* monoclinic SrCaPd2Al4Si2 in C2, no. 5, (100) biaxial strain, ε = -1.2%: DFT (PBEsol) volume per atom 18.4 Å3/atom
* tetragonal TiAl2 in I41/amd, no. 141, (001) biaxial strain, ε = +0.75%: r2SCAN meta-GGA volume per atom 15.9 Å3/atom; vs measured: unstrained TiAl2 (Cmmm): volume 16.09 Å³/atom (diffraction)
* orthorhombic C8O4Te2 in Pnnm, no. 58, (001) biaxial strain, ε = +3%: r2SCAN+D3(BJ) volume per atom 17.0 Å3/atom
* triclinic C6H6BIO2 in P-1, no. 2, at p = 1 GPa: r2SCAN+D3(BJ) volume per atom 10.9 Å3/atom; vs measured: C6H6BIO2 (P-1) at ambient pressure: volume 12.37 Å³/atom (193 K, diffraction)
* tetragonal HfPt7 in I4/mmm, no. 139: MACE-MPA-0 (machine-learned potential) volume per atom 16.0 Å3/atom
* monoclinic C7H7NO2S4 in P21/c, no. 14, at p = 3 GPa: r2SCAN+D3(BJ) volume per atom 10.4 Å3/atom; vs measured: C7H7NO2S4 (P21/c) at ambient pressure: volume 11.97 Å³/atom (100 K, diffraction)
* trigonal In2Al4As5Sb in P3m1, no. 156, (0001) biaxial strain, ε = -0.5%: DFT (PBEsol) volume per atom 25.4 Å3/atom
* monoclinic La6GeTe3S2 in C2/m, no. 12: PET-OMat-S (machine-learned potential) volume per atom 30.6 Å3/atom
* YSi2 in P6/mmm: r2SCAN-L volume per atom 19.0 Å3/atom; vs measured: volume 17.53 Å³/atom (diffraction)
* 1T-NbTe2 in P-3m1: rev-vdW-DF2 volume per atom 26.7 Å3/atom; vs measured: NbTe2 (C2/m): volume 26.20 Å³/atom (diffraction)
* rock-salt CuO: DFT (PBEsol) volume per atom 9.1 Å3/atom; vs measured: CuO (C2/c): volume 10.13 Å³/atom (diffraction)
* Fe3Rh4Si in I4/mmm: DFT (PBEsol) (remark: doubtful: it relaxed to a cell whose proportions differ from the given one's by over 8%) volume per atom 12.7 Å3/atom
* tetragonal MgAg2Zn in P4/mmm, no. 123: DFT-LDA volume per atom 15.6 Å3/atom; vs measured: MgAg2Zn (Fm-3m): volume 16.78 Å³/atom (diffraction)
* orthorhombic La4RuZn3 in Pmm2, no. 25: SevenNet-l3i5 (machine-learned potential) volume per atom 26.7 Å3/atom
* Zn2TeSe in P-4m2: MACE-MPA-0 (machine-learned potential) volume per atom 26.7 Å3/atom
* rhombohedral La2CdPtO6 in R-3, no. 148, under uniaxial strain of +1.2% in the [1-100] direction: HSE06 hybrid DFT volume per atom 13.8 Å3/atom
* rhombohedral Ge4STe3 in R3m, no. 160, (0001) biaxial strain, ε = +0.5%: DFT (PBEsol) volume per atom 25.1 Å3/atom
* monoclinic C18H10Cl2N2O4 in P21/c, no. 14, at p = 3 GPa: r2SCAN+rVV10 volume per atom 8.8 Å3/atom; vs measured: C18H10Cl2N2O4 (P21/c) at ambient pressure: volume 10.73 Å³/atom (305 K, diffraction)
* monoclinic Ti3Co3NiPtAl2 in Cm, no. 8, under uniaxial strain of -3.6% in the [010] direction: DFT (PBEsol) volume per atom 12.7 Å3/atom
* tetragonal MgSc2GeN4 in I-42m, no. 121, under uniaxial strain of -0.5% in the [100] direction: MACE-MPA-0 (machine-learned potential) volume per atom 13.5 Å3/atom
* triclinic C18H14O2S2 in P-1, no. 2, at p = 1 GPa: rVV10 volume per atom 9.6 Å3/atom; vs measured: C18H14O2S2 (P-1) at ambient pressure: volume 10.94 Å³/atom (293 K, diffraction)
* cubic VGa12 in Im-3, no. 204: DFT (PBEsol) volume per atom 16.5 Å3/atom
* Ga3Al2As5 in I-4m2: DFT (PBEsol) volume per atom 22.8 Å3/atom
* rhombohedral MoNbV2C3 in R3m, no. 160: HSE06 hybrid DFT volume per atom 10.6 Å3/atom
* tetragonal CdGa2 in I4/mmm, no. 139: r2SCAN meta-GGA volume per atom 19.3 Å3/atom
* hexagonal ScAuAl in P-62c, no. 190, (10-10) biaxial strain, ε = -0.8%: SG4 volume per atom 18.0 Å3/atom
* trigonal CrMoSi2C4 in P3m1, no. 156: PET-OMat-S (machine-learned potential) volume per atom 11.2 Å3/atom
* tetragonal CoAg6Al in P4/mmm, no. 123: MACE-MPA-0 (machine-learned potential) volume per atom 16.7 Å3/atom
* tetragonal Ba2Ag2ZnO2Se2 in I4/mmm, no. 139: SevenNet-0+D3(BJ) (machine-learned potential) volume per atom 19.9 Å3/atom
* BaRu2SiP in I4mm: HSE06 hybrid DFT volume per atom 19.8 Å3/atom
* triclinic P4SO7 in P-1, no. 2: HSE06+D3 volume per atom 16.0 Å3/atom
* SnPt4S3Se7 in P3m1, -0.75% biaxial strain in the (0001) plane: HSE06+D3 volume per atom 21.1 Å3/atom